First-principles data

At the r²SCAN level, Sr2SiCN4 (space group C2/m) (-0.8% biaxial strain in the (001) plane) shows a volume of 18 Å³/atom.
Experiment gives unstrained Nb2O5 (C2/c) a volume of 11.91 Å³/atom (diffraction). At the HSE06 level, N-Nb2O5 (-3.6% biaxial strain in the (001) plane) shows a volume of 13 Å³/atom.
At the r²SCAN level, NbAgSi2 (space group No. 129) shows a volume of 16 Å³/atom.
Experiment gives unstrained TlCl (Pm-3m) a volume of 29.68 Å³/atom (diffraction). According to AM05, rocksalt TlCl (-2% biaxial strain in the (110) plane) has a volume of 33 Å³/atom.
At the rev-vdW-DF2 level, Bi3SbTe6 (space group No. 160) shows a volume of 34 Å³/atom.
At the LDA+U level, Sr2TiSnO6 (space group No. 25) (remark: doubtful) shows a volume of 12 Å³/atom.
At the PBEsol level, AgCu2Al4 (space group No. 166) (at 6 GPa) shows a volume of 14 Å³/atom.
According to r²SCAN, MnLi4Au (space group No. 65) (remark: not the ground state) has a volume of 16 Å³/atom.
Experimentally, unstrained Au (Fm-3m) has a volume of 16.96 Å³/atom (diffraction). According to LDA, Au (+1.5% biaxial strain in the (111) plane) has a volume of 17 Å³/atom.
At the MACE-MPA-0 (machine-learned potential) level, Ge7Si6C (space group No. 160) (at 8 GPa) shows a volume of 19 Å³/atom.
At the PET-OMat-S (machine-learned potential) level, Pd3Cu2In2 (space group No. 12) shows a volume of 16 Å³/atom.
At the r²SCAN level, Ba2SrGaO (space group No. 123) shows a volume of 30 Å³/atom.
At the r2SCAN+D3(BJ) level, C3Se8 (space group No. 2) (at 0.5 GPa) shows a volume of 23 Å³/atom.
At the PBEsol level, MoCrPt6 (space group No. 123) (+1% biaxial strain in the (100) plane) shows a volume of 15 Å³/atom.
According to PBEsol, TiZn7 (space group No. 225) has a volume of 14 Å³/atom.
According to PBEsol, HgCdSeTe (space group No. 115) has a volume of 31 Å³/atom.
At the PET-MAD-S 1.6 (machine-learned potential) level, HfTiCu (space group P4/nmm) (-0.75% biaxial strain in the (110) plane) shows a volume of 17 Å³/atom.
At the OFR2 level, YZr2Au3 (space group No. 123) shows a volume of 20 Å³/atom.
At the PET-OMat-S (machine-learned potential) level, SnGe4Se5 (space group No. 71) (+1% uniaxial strain along [001]) shows a volume of 24 Å³/atom.
According to PBEsol, CsCrO2 (space group No. 227) has a volume of 19 Å³/atom.
As measured, unstrained C4H8I4Sn (P-421c) has a volume of 19.25 Å³/atom (298 K, diffraction). At the MACE-MPA-0+D3(BJ) (machine-learned potential) level, C4H8I4Sn (space group No. 114) (+1% biaxial strain in the (110) plane) (remark: doubtful: it relaxed to a cell whose proportions differ from the given one's by over 8%) shows a volume of 19 Å³/atom.
At the r²SCAN level, CaFe2Si2 (space group No. 139) (remark: doubtful) shows a volume of 16 Å³/atom.
According to HSE06+D3, AsCl3 (space group No. 148) (at 4 GPa) has a volume of 24 Å³/atom.
According to PBEsol, TiNb2Pb (space group No. 131) has a volume of 18 Å³/atom.
According to GFN1-xTB (tight binding), Ti3HfCN3 (space group No. 123) (+1.5% uniaxial strain along [110]) has a volume of 10 Å³/atom.
At the r²SCAN level, Sc3RhNi2Ge3 (space group No. 38) shows a volume of 16 Å³/atom.
At the PBEsol level, WMoO6 (space group No. 160) shows a volume of 14 Å³/atom.
At the PBEsol level, RuTa3 (space group No. 11) (remark: doubtful: it relaxed to a cell whose proportions differ from the given one's by over 8%) shows a volume of 17 Å³/atom.
At the HSE06 level, BaTeBr (space group No. 71) shows a volume of 40 Å³/atom.
When Ge (Fd-3m) is measured, the volume is 22.63 Å³/atom (diffraction). According to HSE06, hexagonal-diamond Ge (space group P63/mmc) has a volume of 23 Å³/atom.
According to vdW-DF3-opt1, Ta3MoCo3Al (space group No. 187) has a volume of 14 Å³/atom.
At the rev-vdW-DF2 level, HfPtO4 (space group No. 109) shows a volume of 12 Å³/atom.